Simulation summary

KMgBr3 [Pnma] was studied in PBE, where its computed minimum direct band gap equals 3.80 eV.
Within r2SCAN+rVV10, Na2(HF)4F2·H2O [C2] is found to have a computed minimum direct band gap of 7.03 eV.
Ac2CdTe4 [Fd-3m] was studied in HSE06, where its computed minimum direct band gap equals 0.83 eV.
tetragonal KSb4F13 [I4/m] was studied in HSE06, where its computed minimum direct band gap equals 6.16 eV.
monoclinic Fe2SrBaO5 [C2] was studied in HSE06, where its computed minimum direct band gap equals 4.31 eV.
Within HSE06, TlAuSe [Cmcm] is found to have a computed minimum direct band gap of 1.02 eV.
Within r2SCAN+rVV10, tetragonal BaTlSe2 [I-42m] is found to have a computed minimum direct band gap of 1.71 eV.
cubic Tl3LiF6 [Fm-3m] was studied in HSE06, where its computed minimum direct band gap equals 4.52 eV and its calculated density equals 7.67 g/cm^3.
Within HSE06, orthorhombic PtNa2S2 [Cmc21] is found to have a computed minimum direct band gap of 2.81 eV.
monoclinic Na(HF)2F·H2O [Cc] was studied in HSE06, where its computed minimum direct band gap equals 8.05 eV.
Within HSE06, tetragonal ZrMgN2 [I41/amd] is found to have a computed minimum direct band gap of 1.60 eV.
Hg4SF2 [Pnn2] was studied in HSE06, where its computed minimum direct band gap equals 2.04 eV.
Within r2SCAN+U, tetragonal Mn4La2Ba2O11 [I4/mmm] is found to have a computed minimum direct band gap of 1.18 eV.
Within HSE06, rhombohedral NbInPb2O6 [R3] is found to have a computed minimum direct band gap of 3.89 eV.
In2AlHTe3S [Cm] was studied in r2SCAN, where its computed minimum direct band gap equals 2.45 eV.
Within PBE, NaBa2IO6 [Fm-3m] is found to have a computed minimum direct band gap of 2.27 eV.
AcCuMgSe3 [Cmcm] was studied in HSE06, where its computed minimum direct band gap equals 2.30 eV, its calculated density equals 6.66 g/cm^3 and its energy relative to competing phases equals 6 meV/atom.
Within HSE06, ZnSn2Cl6 [R3] is found to have a computed minimum direct band gap of 4.60 eV.
tetragonal Ni4Ti3Sb4 [I-42m] was studied in HSE06, where its computed minimum direct band gap equals 1.21 eV.
monoclinic Lu6Sr4O13 [P21/m] was studied in r2SCANh, where its computed minimum direct band gap equals 4.81 eV, its calculated density equals 8.16 g/cm^3 and its energy relative to competing phases equals 26 meV/atom.
CaHfF6 [Fm-3m] was studied in r2SCAN, where its computed minimum direct band gap equals 8.25 eV.
When ScLaO3 (Pnma) is measured, the band gap is 6.0 eV (onset of optical conductivity) and the density is 5.786 g/cm³ (perovskite, from unit-cell volume). Within HSE06, orthorhombic ScLaO3 [Pnma] is found to have a computed minimum direct band gap of 5.87 eV, a calculated density of 5.81 g/cm^3 and an energy relative to competing phases of -43 meV/atom.
Within HSE06, hexagonal BaRb2As2 [P63/mmc] is found to have a computed minimum direct band gap of 0.55 eV and a calculated density of 3.66 g/cm^3.
Within r2SCAN+rVV10, tetragonal In2Se2S [I41/amd] is found to have a computed minimum direct band gap of 1.12 eV.